First-principles data

According to DFT (LDA), Pb₃GeSe₄ [I4/mmm, No. 139] has a mean atomic volume of 25.9 A^3/atom.
According to PET-OMat-S+D3(BJ) (machine-learned potential), brookite TiO2 [Pbca] has a mean atomic volume of 10.8 A^3/atom. In experiments on TiO2 (Pbca), the volume is 10.72 Å³/atom (diffraction).
At the GFN1-xTB (tight binding) level, Sb(S) (q = 0) (next to 3 Mo and 1 Sb) in Mo₆SbS₈ [R-3, No. 148] (simulation box of 30 atoms) shows a N(E) within ~0.4 eV of EF of 0.674 states/eV per atom.
According to GLLB-SC, BiAsS₂I₂ [Pmc2₁, No. 26] has an orientationally averaged effective hole mass (harmonic average) of 0.713 mₑ.
At the DFT (PBEsol) level, Sn2GeSiO8 [I-4] shows a lattice parameter a of 4.757 Å, a lattice constant c of 10.70 Å, a ρ of 6.395 g cm⁻³, a mean nearest-neighbour distance of 1.787 Å and a mean bond length at the Sn site for 4-fold coordination of 2.095 Å.
According to DFT (r2SCAN), TiBiAl₂O₆ [R3, No. 146] has a net magnetization of 0.10 Bohr magnetons per atom.
At the HSE06@PBE level, a (100) film of InGa2P2As (about 8 Å thick (on the ordered crystal's own axes), with N for the outermost As) shows a calculated direct band gap of 1.629 eV.
According to DFT (r2SCAN), ScNbO4 [Pc] has a calculated bandgap energy of 3.09 eV. Experimentally, ScNbO4 (P2/c) has an optical gap of 4.8 eV (from a fit with excitons, not a Tauc plot, at room temperature, by diffuse reflectance, on a powder).
At the hybrid DFT (HSE06) level, the (110) surface of sphalerite ZnSe (11.8 Å thin film) shows a conduction band minimum below the vacuum level of 3.23 eV. Experimentally, it has an electron affinity of 4.12 eV ((110) face, photoemission ionisation energy minus band gap).
At the PET-OMat-S+D3(BJ) (machine-learned potential) level, an ultrathin sheet of ordered GaTe₀.₅Se₀.₅ [P6₃mc, No. 186] (1L) shows an E_form of -0.34 eV atom⁻¹.
At the rev-vdW-DF2 level, an ultrathin sheet of ordered SnS₀.₅Se₁.₅ [Pm, No. 6] (2 ML) (remark: doubtful) shows a conduction band minimum below the vacuum level of 5.62 eV.
According to DFT (PBEsol), the (0001) surface of β-Ge3N4 [P63/m] (7.8 Å film) has a conduction band minimum below the vacuum level of 5.28 eV.
At the DFT (PBEsol) level, a (11-20) film of CdZnS2 (about 8 Å thick (on the ordered crystal's own axes), with Te for the outermost S) shows an E_vac − E_VBM of 5.83 eV.
At the DFT (PBE) level, B(Si) (site 2 of 2) in ordered Hf₀.₅Zr₀.₅SiO₄ [I-4m2, No. 119] (1 in every 8 substituted) shows a lattice parameter a of 6.637 Å, a lattice constant c of 5.965 Å, a mean distance between the dopant and its 4 nearest neighbours of 1.496 Å and a relative variation of the volume per atom of -1.212 %.
According to hybrid DFT (HSE06), a (010) film of ScInN2 (about 9 Å thick) has a conduction band minimum below the vacuum level of 2.24 eV.
At the DFT (PBEsol) level, Sc(Th) (q = 0) in ThSc₃As₄ [Pm-3m, No. 221] (32-atom host supercell, chemical potentials taken from the elemental phases) shows a ΔEf of -0.90 eV.